DFT results

formula  space group  system  theory  volume [Å³/atom]  experiment
Ba5Ta4O15  P-3m1  -0.8% uniaxial strain along [1-100]  PET-OMat-S (machine-learned potential)  14.8  unstrained Ba5Ta4O15 (P-3m1): volume = 14.29 Å³/atom (298 K, diffraction)